GGA-PBE gives rhombohedral Pd4Se3S5 in R3, #146 ((0001) in-plane biaxial strain of -1.6%) a cell volume per atom of 18.7 A^3/atom.
PET-OMat-S (machine-learned potential) predicts that Na2O in Fm-3m (+0.8% biaxial strain in the (110) plane) has a cell volume per atom of 14.7 A^3/atom. Experiment gives unstrained Na2O (Fm-3m) a volume of 14.25 Å³/atom (diffraction).